According to r²SCAN, SrAu4Ga (Cmcm) has a calculated VBM–CBM gap of 0.00 eV.
At the HSE level, SrAu2S2 (I4_1/amd) shows a calculated VBM–CBM gap of 2.42 eV.
According to HSE, La5SbTe4 (I4/mmm) has a calculated VBM–CBM gap of 0.00 eV.
According to HSE, Y2Cu(SO4)2(TeO3)2 (P-1) has a calculated VBM–CBM gap of 4.35 eV.
At the HSE level, TlPaGeO5 (C2/c) shows a calculated VBM–CBM gap of 4.14 eV.
According to HSE, Rb2AgNp3O12 (R-3m) has a calculated VBM–CBM gap of 2.53 eV.
According to HSE, C11H15ClN2O2 (P2_1/m) has a calculated VBM–CBM gap of 2.54 eV.
At the r²SCAN level, SmAuAl (Pnma) (remark: 4f levels left out) shows a calculated VBM–CBM gap of 0.00 eV.
At the HSE level, HfI2Br2 (P2/c) shows a calculated VBM–CBM gap of 3.21 eV.
According to r²SCAN, Y2Pt5B (Cm) has a calculated VBM–CBM gap of 0.00 eV.
At the HSE level, Rb2PbZnF6 (Fm-3m) shows a calculated VBM–CBM gap of 5.49 eV.
According to HSE, AuInSnS3 (Cmcm) has a calculated VBM–CBM gap of 1.32 eV.
At the HSE level, Li2MgPaTe4 (P2/m) shows a calculated VBM–CBM gap of 1.52 eV.
According to HSE, Rb6Pd2O5 (Cm) has a calculated VBM–CBM gap of 1.65 eV.
According to HSE, Rb2UBr2Cl4 (C2/m) has a calculated VBM–CBM gap of 3.17 eV.
According to HSE, Rb5TlF6 (C2/m) has a calculated VBM–CBM gap of 6.14 eV.
According to HSE, C13H19NO2 (Cc) has a calculated VBM–CBM gap of 4.86 eV.
According to HSE, cubic ruthenium diselenide has a calculated VBM–CBM gap of 1.26 eV. In the lab, RuSe2 (Pa-3) shows a band gap of 0.9 eV.
At the HSE level, Tl2SnAs2S6 (P-3) shows a calculated VBM–CBM gap of 1.67 eV. Experiment gives it a band gap of 1.68 eV (powder, diffuse reflectance).
According to HSE, Li2GaBS4 (I-4) has a calculated VBM–CBM gap of 4.02 eV.
According to HSE, Ca3MnTa3N8 (R-3m) has a calculated VBM–CBM gap of 0.00 eV.
At the r2SCAN+U+rVV10 level, Cu2(NO3)4·5H2O (C2/c) shows a calculated VBM–CBM gap of 2.47 eV.
At the HSE level, Fe6Ti4O15 (P-1) shows a calculated VBM–CBM gap of 1.32 eV.
According to HSE, La2(C3H2O6)3·6H2O (R32) has a calculated VBM–CBM gap of 5.85 eV.
At the HSE level, Ba2Cu2PaS5 (C2/m) shows a calculated VBM–CBM gap of 1.25 eV.
At the HSE level, PdSi3P4 (I-42m) shows a calculated VBM–CBM gap of 0.91 eV.
According to r²SCAN, Cs2B4O5(OH)4·H2O (P-1) has a calculated VBM–CBM gap of 5.79 eV.
At the r²SCAN level, CaRh2Sb2 (P4/nmm) shows a calculated VBM–CBM gap of 0.00 eV.
According to r2SCAN+rVV10, K4Sb3 (Cmcm) has a calculated VBM–CBM gap of 0.00 eV.
According to r²SCAN, Y3Ru2Ir (P4/mmm) has a calculated VBM–CBM gap of 0.00 eV.
According to r2SCAN+rVV10, K5AuO2At2 (Pbam) has a calculated VBM–CBM gap of 2.18 eV.
According to HSE, fresnoite-type Na2VO(P2O7) has a calculated VBM–CBM gap of 4.37 eV.